Computed values

GGA-PBEsol gives Ti3Pb2O8 in C2/m (+1.5% biaxial strain in the (010) plane, other dimensions held) a lowest zone-center optical phonon frequency (negative if imaginary) of 63.46 cm⁻¹, a ⟨ε_∞⟩ of 6.199 and a mean long-wavelength refractive index of 2.490.
r²SCAN predicts that TiWC in I41md has a mean atomic volume of 12.5 A^3/atom.
SevenNet-0 (machine-learned potential) predicts that Ni2PtHf in P4/mmm (on the lattice of HfPtPd2) (remark: without LO-TO splitting) has a top zone-centre optical mode of 145 cm⁻¹.
MACE-MPA-0+D3(BJ) (machine-learned potential) predicts that fluorite-type SrCl2 (-1.6% uniaxial strain along [110]) (remark: without LO-TO splitting) has a top zone-centre optical mode of 185 cm⁻¹.
HSE gives TiHf5S6 in P-62m a lowest zone-center optical phonon frequency (negative if imaginary) of 133.0 cm⁻¹.
r²SCAN gives ordered Na0.5Li0.5CsS in C2/m a formation enthalpy of -1.16 eV per atom.
GGA-PBEsol predicts that ZrTi2WC4 in R3m has a second-order elastic constant C33 of 516.1 GPa, a second-order elastic constant C44 of 216.6 GPa, a VRH Poisson's ratio of 0.215, a longitudinal wave speed c_L in a polycrystal of 8.237 km/s, a polycrystalline shear wave velocity of 4.965 km/s and a Debye temperature (elastic) of 743.4 K.
HSE gives Al8CoFeMn2 in I4/mmm (remark: doubtful) an E_mix (ref. MnFeAl4 and MnCoAl4, both P4/mmm) of 7.952 meV per atom.
r²SCAN gives Be2RbF5 in C2 (+4.5% shear strain between [010] and [100]) a total (electronic + ionic) dielectric constant of 4.6.
HSE predicts that Ca2PF in Pmmn (+3% biaxial strain in the (001) plane) (remark: without LO-TO splitting) has a top zone-centre optical mode of 325 cm⁻¹.
r²SCAN gives Ti2Y in R-3m a calculated bandgap energy of 0.00 eV.
r²SCAN gives ordered Sc0.5Ga0.25Al0.25N in P2/m (+2% uniaxial strain along [100], other dimensions held) a ⟨d_NN⟩ of 2.146 Å, a shortest Sc nearest-neighbour distance of 2.209 Å and a longest Sc bond length in the first coordination shell of 2.264 Å.
r²SCAN predicts that HfNi4Au in F-43m has a lowest zone-center optical phonon frequency (negative if imaginary) of 123.2 cm⁻¹.
rVV10 gives CdNSe3 in R-3 a calculated bandgap energy of 0.00 eV.
DFT-LDA gives CdS in P63mc a mean atomic volume of 24.2 A^3/atom. When CdS (F-43m) is measured, the volume is 24.81 Å³/atom (diffraction).
HSE gives BiTi2 in I4/mmm a lowest zone-center optical phonon frequency (negative if imaginary) of 70.80 cm⁻¹.
HSE gives GaZnBa in Imm2 a calculated bandgap energy of 0.00 eV.
B1WC gives HgAg2GeTe4 in I-4 (+0.75% biaxial strain in the (001) plane) (remark: doubtful: the gap is so narrow that the bands may be crossed or inverted) a calculated bandgap energy of 0.09 eV.
GGA-PBEsol gives CuAgSb in F-43m (-4.5% biaxial strain in the (001) plane) (remark: without LO-TO splitting) a top zone-centre optical mode of 204 cm⁻¹.
GGA-PBEsol gives ordered In0.25Al0.75Sb0.5P0.5 in P3m1 (+1.5% uniaxial strain along [1-100], other dimensions held) (remark: without LO-TO splitting) a top zone-centre optical mode of 416 cm⁻¹.
GGA-PBEsol predicts that InAgCuCa in F-43m has a mean atomic volume of 19.4 A^3/atom.
PET-OMat-S (machine-learned potential) predicts that Rb2HfBr4I2 in C2/m (on the lattice of Rb2TiBr4I2) has a lowest zone-center optical phonon frequency (negative if imaginary) of 16.75 cm⁻¹.
r²SCAN gives InB4N5 in Imm2 (at 4.5 GPa) a lowest zone-center optical phonon frequency (negative if imaginary) of 161.5 cm⁻¹, an orientation-averaged phonon thermal conductivity at 300 K of 66.57 W/(m K) and a mean κ_lat of the monoisotopic crystal at T = 300 K of 70.60 W/(m K).
HSE gives CoTiSi in P4/nmm a formation enthalpy of -0.62 eV per atom.
HSE predicts that CuNiSr2 in R3m (on the lattice of Sr2AuCu) (remark: doubtful) has a mean magnitude of the group velocity on the Fermi surface of 4.463 10⁵ m/s.
HSEsol gives 2H-WSe2 (+0.5% uniaxial strain along [11-20]) a calculated direct band gap of 1.893 eV. As measured, WSe2 (P63/mmc) has a smallest direct gap of 1.69 eV (as the energy of the A exciton, extrapolated to 0 K, by reflectance contrast spectroscopy, on a flake 20 nm thick).
GGA-PBEsol predicts that Cu2ZnSiS4 in Pmn21 has a formation enthalpy of -0.60 eV per atom.
PET-MAD-S 1.6 (machine-learned potential) gives Li2Hg2PSb in R3m (-1% uniaxial strain along [1-100]) (remark: without LO-TO splitting) a top zone-centre optical mode of 305 cm⁻¹.
HSE predicts that TiAs in P-6m2 (-3% biaxial strain in the (0001) plane, other dimensions held) has a N(E) within ~0.2 eV of E_F of 0.207 states/eV per atom, an electron spin polarization in an energy window around E_F of 11.09 %, a highest spin magnetic moment among all atomic sites of 0.663 μB, an E_strain of 26.14 meV per atom and a mean in-plane normal stress in the tension-positive convention of -8.675 GPa.
r²SCAN+SOC predicts that Sr4Rh4PbSi3 in I4mm has a N(E) within ~0.4 eV of E_F of 0.512 states/eV per atom.
HISS+SOC predicts that NaPSe3 in C2/m has a calculated direct band gap of 2.783 eV.
B1WC predicts that ordered Cd0.25Hg0.375Zn0.375S in P3m1 has a calculated direct band gap of 1.227 eV.